Simulation summary

Crystal	Symmetry	Case	expt.	Functional	Result
CdI2-type cobalt dibromide	-	AFM stacking of FM (0001) layers	CoBr2 (CdI2 type (C6), P-3m1): a = 3.7, c = 6.13 Å; CoBr2 (hexagonal, P-3m1): density = 4.909 g/cm³ (298 K)	rev-vdW-DF2	lattice constant a 3.681 Å; lattice constant c 5.976 Å; density 5.178 g/cm³; mean distance to the nearest neighbour 2.565 Å
orthorhombic cesium tetrabromozincate	Pnma	uniaxial strain ∥ [010]: +0.5%	Cs2ZnBr4 (Pnma): a = 10.196, b = 7.77, c = 13.517 Å (diffraction, on the paper's own axes)	r2SCAN	lattice constant a 10.29 Å; lattice constant b 7.787 Å; lattice constant c 13.52 Å; density 3.990 g/cm³; mean distance to the nearest neighbour 2.777 Å; shortest distance from Zn to its first shell of neighbours 2.405 Å
Ga₅InTe₅Se	-	free-standing 2D crystal	-	PBE	lattice constant a 4.126 Å; lattice constant b 23.90 Å; mean distance to the nearest neighbour 2.601 Å; height between the outermost atoms 5.452 Å; shortest distance from Te to its first shell of neighbours 2.683 Å; longest distance from Te to its first shell of neighbours 2.852 Å
SnSiGe2	Pm	-	-	PBE	lattice constant a 7.237 Å; lattice constant b 4.167 Å; lattice constant c 10.19 Å; density 4.736 g/cm³; mean distance to the nearest neighbour 2.487 Å; β of the conventional cell 90.09 °
rhombohedral nickel dibromide	R-3m	biaxially strained by +2.4% in the (0001) plane	unstrained NiBr2 (CdCl2 type, R-3m): a = 3.715 Å; unstrained NiBr2 (R-3m): density = 5.098 g/cm³ (300 K)	PBE+D3(BJ)	lattice constant a 3.726 Å; lattice constant c 17.86 Å; density 5.068 g/cm³; mean distance to the nearest neighbour 2.552 Å; shortest distance from Ni to its first shell of neighbours 2.552 Å; longest distance from Ni to its first shell of neighbours 2.552 Å
cubic CoNa₃O₃	I-43m	-	-	PBE	lattice constant a 9.607 Å; density 2.635 g/cm³; mean distance to the nearest neighbour 2.034 Å; shortest distance from Co to its first shell of neighbours 1.786 Å; longest distance from Co to its first shell of neighbours 1.786 Å
monoclinic Ni₃Pt	P2/m	-	-	PBE	lattice constant a 2.591 Å; lattice constant b 4.325 Å; lattice constant c 4.445 Å; density 12.38 g/cm³; mean distance to the nearest neighbour 2.501 Å; β of the conventional cell 91.95 °
Sm2Ru15Co2	R-3m	-	-	PBE	lattice constant a 8.959 Å; lattice constant c 12.87 Å
orthorhombic Al₆Mn₆Y	Immm	-	-	PBE	lattice constant a 5.118 Å; lattice constant b 8.518 Å; lattice constant c 8.686 Å
orthorhombic NiCoB₂	Pmn2₁	uniaxial strain ∥ [100]: -1.5%	-	PBE	lattice constant a 2.939 Å; lattice constant b 5.468 Å; lattice constant c 3.929 Å; density 7.323 g/cm³; mean distance to the nearest neighbour 1.951 Å; shortest distance from Co to its first shell of neighbours 2.093 Å
tetragonal Sn₂Na	I4/mmm	-	-	PBEsol	lattice constant a 3.911 Å; lattice constant c 10.54 Å; density 5.365 g/cm³; mean distance to the nearest neighbour 3.175 Å; shortest distance from Sn to another atom 3.097 Å
orthorhombic silicon dioxide	Pna2₁	uniaxial strain ∥ [010]: +3.6%	unstrained SiO2 (hexagonal): density = 2650 kg/m³, or 2.65 g/cm³ (298 K)	PBEsol	lattice constant a 5.122 Å; lattice constant c 5.067 Å; density 2.100 g/cm³; mean distance to the nearest neighbour 1.619 Å; shortest distance from O to its first shell of neighbours 1.619 Å; longest distance from O to its first shell of neighbours 1.620 Å
hexagonal cadmium selenide	-	biaxially strained by +2.4% in the (0001) plane	unstrained CdSe (cadmoselite, wurtzite type, P63mc): density = 5.66 g/cm³ (X-ray density); unstrained CdSe (wurtzite, P63mc): a = 4.3, c = 7.01 Å (300 K)	PBE	lattice constant a 4.493 Å; lattice constant c 7.018 Å; density 5.181 g/cm³; mean distance to the nearest neighbour 2.698 Å; shortest distance from Cd to its first shell of neighbours 2.698 Å; longest distance from Cd to its first shell of neighbours 2.718 Å
B2 ScMg	Pm-3m	-	a = 3.597 Å (experiment quoted from Pearson's Handbook)	PBEsol	lattice constant a 3.563 Å; density 2.542 g/cm³; mean distance to the nearest neighbour 3.086 Å
trigonal AlGaIn₂N₄	P3m1	biaxially strained by -0.5% in the (0001) plane	-	PBEsol	lattice constant a 3.318 Å; lattice constant c 10.96 Å; density 6.075 g/cm³; mean distance to the nearest neighbour 1.990 Å; shortest distance from In to its first shell of neighbours 2.095 Å; longest distance from In to its first shell of neighbours 2.172 Å
MoAl12	Im-3	-2% uniaxial strain along [111]	unstrained MoAl12 (Im-3): a = 7.573 Å (powder diffraction), density = 3.28 g/cm³ (pycnometric)	PBEsol	lattice constant a 7.515 Å; density 3.287 g/cm³; mean distance to the nearest neighbour 2.707 Å; shortest distance from Al to its first shell of neighbours 2.693 Å; longest distance from Al to its first shell of neighbours 2.903 Å; mean transverse strain 0.561 %
orthorhombic Ni₅GdAs₃	Cmcm	-	-	PBE+U	lattice constant a 3.702 Å; lattice constant b 12.17 Å; lattice constant c 11.76 Å
monoclinic NbTaK₆O₁₆	C2	biaxially strained by -1% in the (001) plane	-	PBE	lattice constant a 10.52 Å; lattice constant b 6.831 Å; lattice constant c 10.72 Å; density 3.336 g/cm³; mean distance to the nearest neighbour 1.856 Å; shortest distance from Ta to its first shell of neighbours 2.021 Å
orthorhombic Ti₃TaSi₄	Pmmm	uniaxial strain ∥ [100]: +1.6%	-	PBEsol	lattice constant a 3.611 Å; lattice constant b 4.302 Å; lattice constant c 7.493 Å; density 6.231 g/cm³; mean distance to the nearest neighbour 2.594 Å; shortest distance from Ti to its first shell of neighbours 2.576 Å
rhombohedral NbLi₂SbO₆	R3	R3 site ordering, fraction of unlike pairs = 100%	-	LDA	lattice constant a 5.079 Å; lattice constant c 13.60 Å; density 5.319 g/cm³; mean distance to the nearest neighbour 1.945 Å
Hf4NbN5	I4/mmm	-	-	PBEsol	lattice constant a 3.160 Å; lattice constant c 22.44 Å; density 13.00 g/cm³; mean distance to the nearest neighbour 2.219 Å; shortest distance from N to its first shell of neighbours 2.180 Å; longest distance from N to its first shell of neighbours 2.266 Å
tetragonal Pt₆GeTa	P4/mmm	under an applied pressure of 1.5 GPa	-	PBEsol	lattice constant a 3.927 Å; lattice constant c 7.883 Å; density 19.45 g/cm³; mean distance to the nearest neighbour 2.758 Å; mean distance from the Ta site to its 12 nearest neighbours 2.760 Å
HfSiC2	P63mc	-	-	r2SCAN	lattice constant a 3.360 Å; lattice constant c 10.73 Å; density 7.303 g/cm³; mean distance to the nearest neighbour 1.947 Å
trigonal Mo₃O	P-31c	under an applied pressure of 3 GPa	-	PBEsol	lattice constant a 4.954 Å; lattice constant c 9.741 Å; density 9.748 g/cm³; mean distance to the nearest neighbour 2.148 Å; shortest distance from O to its first shell of neighbours 2.143 Å; longest distance from O to its first shell of neighbours 2.181 Å